DFT results

Calculations on AgYGe (space group #189) (-1% axial strain in the [11-20] direction) with SCAN (remark: doubtful: the k-mesh, or the interpolation on it, may be too coarse) yield a density of states within about 0.2 eV of the Fermi level of 0.119 states/eV per atom.

With SevenNet-0 (machine-learned potential), we obtain for rhombohedral BiAgSe2 (ε_biax = +2.4% in the (11-20) plane, all other strains zero) an energy relative to the unstrained cell of 10.62 meV/atom and a mean in-plane stress, positive in tension of 2.638 GPa.

In the lab, Pt3NaB (P6/mmm) shows a = 5.547, c = 5.504 Å (diffraction). With DFT-r2SCAN, we obtain for Pt3NaB (space group #191) a lattice constant a of 5.554 Å, a lattice constant c of 5.541 Å, a density of 13.89 g/cm³ and a mean distance to the nearest neighbour of 2.273 Å.

Calculations on In3ScB3 (space group #160) ((0001) plane strained biaxially by +4.5%) with DFT-PBEsol yield a lattice constant a of 9.019 Å, a lattice constant c of 6.360 Å, a density of 4.691 g/cm³, a mean distance to the nearest neighbour of 2.053 Å, a shortest distance from In to its first shell of neighbours of 2.294 Å and a longest distance from In to its first shell of neighbours of 2.471 Å.